First-principles data

Crystal & Space group & System & Method & Remark & Result & experiment \\
\hline
ordered GaTe₀.₅Se₀.₅ & - & 2D slab, bilayer, 180° twist, Se above a hollow site & HSE06@PBE & doubtful & valence band maximum below the vacuum level 5.09 eV & - \\
CuRuRhNiAl4 & Pm & 2 + 2 superlattice & PET-OMat-S (machine-learned potential) & - & ΔEf -0.68 eV per atom & - \\
Ta₃Ti₃BSi₂ & P31m & superlattice with a 2 + 2 repeat & PET-OMAD-S (machine-learned potential) & - & compression modulus 174 GPa & - \\
ordered In₀.₅Al₀.₅P₀.₅As₀.₅ & Pm & - & PBE & - & hole effective mass mh* harmonically averaged over directions 0.161 m0 & - \\
LaYH₂O₄ & Pm & superlattice with a 1 + 1 repeat & PBEsol & - & mean atomic volume 11.9 Å³/atom & - \\
ordered Al₀.₅Ga₀.₅N & P3m1 & superlattice with a 1 + 1 repeat & PBEsol & - & average electron effective mass 0.22 m0 & - \\
ordered Sn₀.₂₅Si₀.₃₇₅Ge₀.₃₇₅ & Pm & superlattice with a 1 + 1 repeat & PBEsol & - & calculated band-gap energy 0.00 eV & - \\
ScGe₂SbS₅ & - & 2D slab, parallel bilayer, S-on-S stacking & rVV10 & doubtful & workfunction 6.67 eV & - \\
Mo₂Ni₂Cu₂AlIr & Pmmm & superlattice with a 1 + 1 repeat & PBEsol & - & DOS near EF (about ±0.4 eV) 1.003 states/eV per atom & - \\
ordered W₀.₅Mo₀.₅Se₂ & P-6m2 & - & PBE+D3(BJ) & - & calculated band-gap energy 0.77 eV & W0.5Mo0.5Se2 (monolayer, P63/mmc): optical gap 1.63 eV (monolayer, 12 K, photoluminescence) \\
MnCoNi & I4mm & - & PET-OMat-S (machine-learned potential) & - & elastic constant C44 159.4 GPa; max. Γ phonon freq. (computed cell) 287.7 cm-1; ν (Hill average) 0.087; longitudinal sound velocity vl (polycrystalline) 5.156 km/s; polycrystalline transverse sound velocity 3.467 km/s; Debye temperature from elastic constants 512.9 K & - \\
ordered ScGa₀.₅Al₀.₅O₃ & R3 & - & PBE & doubtful & hole effective mass mh* harmonically averaged over directions 1.322 m0 & - \\
TiTe2 & - & sheet & PET-OMAD-S (machine-learned potential) & doubtful: it includes the strain energy of another functional's geometry & ΔEf -0.69 eV per atom & - \\
Bi₂S₃ & - & 2D slab, parallel-stacked bilayer, S on top of Bi & rev-vdW-DF2 & - & valence band maximum below the vacuum level 6.35 eV & - \\
AgCuPdSn & Pm & - & PET-OMat-S (machine-learned potential) & - & ΔEf -0.16 eV per atom & - \\
InGaP2 & P-4m2 & - & MACE-MPA-0 (machine-learned potential) & - & mean atomic volume 23.7 Å³/atom & - \\
Al2SbAs & P-4m2 & 1 + 1 superlattice & PBE0 & - & calculated band-gap energy 2.06 eV & - \\
Ni₂SnBi & P-6m2 & superlattice with a 1 + 1 repeat & r2SCAN & - & ΔEf -0.09 eV per atom & - \\
BiSbSe₂Te & - & 2D slab, 180°-twisted bilayer, Se-on-Sb stacking & PBE+D3(BJ) & - & valence band maximum below the vacuum level 5.28 eV & - \\
ordered CsNaTe₀.₅S₀.₅ & P4mm & superlattice with a 1 + 1 repeat & HSE06 & - & calculated band-gap energy 2.86 eV & - \\
ZrNbCN & P4/mmm & superlattice with a 1 + 1 repeat & PBE & - & DOS near EF (about ±0.4 eV) 0.375 states/eV per atom & - \\
Ru₄Ir₂CoNi & P4/mmm & superlattice with a 1 + 1 repeat & MACE-MPA-0 (machine-learned potential) & - & Voigt–Reuss–Hill shear modulus 179.7 GPa; VRH Young's modulus 452.8 GPa & - \\
zinc-blende AlN & - & - & PBEsol & - & mean atomic volume 10.5 Å³/atom & AlN (P63mc): volume 10.43 Å³/atom (diffraction) \\
ordered MgSn₀.₅Ge₀.₅O₃ & Pm & superlattice with a 2 + 2 repeat & SevenNet-l3i5 (machine-learned potential) & - & mean atomic volume 11.7 Å³/atom & - \\
ordered Mo₀.₅W₀.₅B₄ & Pmmm & superlattice with a 1 + 1 repeat & PBEsol & - & mass density 7.225 g/cm3; mean nearest-neighbour distance 1.864 Å; a-axis lattice constant 2.951 Å; lattice constant b 4.949 Å; lattice parameter c 5.765 Å; mean interatomic distance between tungsten and its 12 nearest neighbouring atoms 2.275 Å & - \\
ordered Mg₀.₂₅Cd₀.₂₅Zn₀.₅S₀.₇₅Te₀.₂₅ & Pmm2 & superlattice with a 2 + 2 repeat & PET-MAD-S 1.6+D3(BJ) (machine-learned potential) & - & mean atomic volume 23.5 Å³/atom & - \\
Bi2SSe2 & - & sheet, two layers, turned 180°, Se over Bi & PBE+D3(BJ) & - & calculated minimum direct energy gap 0.620 eV & - \\
TaNbSb4 & P2/m & 1 + 1 superlattice & PET-OMAD-S (machine-learned potential) & - & ΔEf -0.26 eV per atom & - \\
ordered Si₂Sn₀.₅Ge₀.₅C & Pm & superlattice with a 2 + 2 repeat & PBE & - & mean atomic volume 17.0 Å³/atom & - \\
Bi2Te3 & - & sheet & r2SCAN+D3(BJ) & doubtful: it includes the strain energy of another functional's geometry & ΔEf -0.21 eV per atom & - \\
ordered Hf₀.₅Ti₀.₅Ge & Amm2 & - & PBEsol & - & a-axis lattice constant 7.475 Å; lattice constant b 3.803 Å; lattice parameter c 4.776 Å; mass density 9.090 g/cm3; mean nearest-neighbour distance 2.637 Å; mean interatomic distance between germanium and its 12 nearest neighbouring atoms 2.919 Å & - \\
hexagonal delafossite CuScO₂ & - & - & GW (G0W0 from PBE) & - & calculated band-gap energy 3.49 eV & CuScO2 (3-layer polytype, R-3m): optical gap 3.88 eV (powder, UV-vis absorption spectra) \\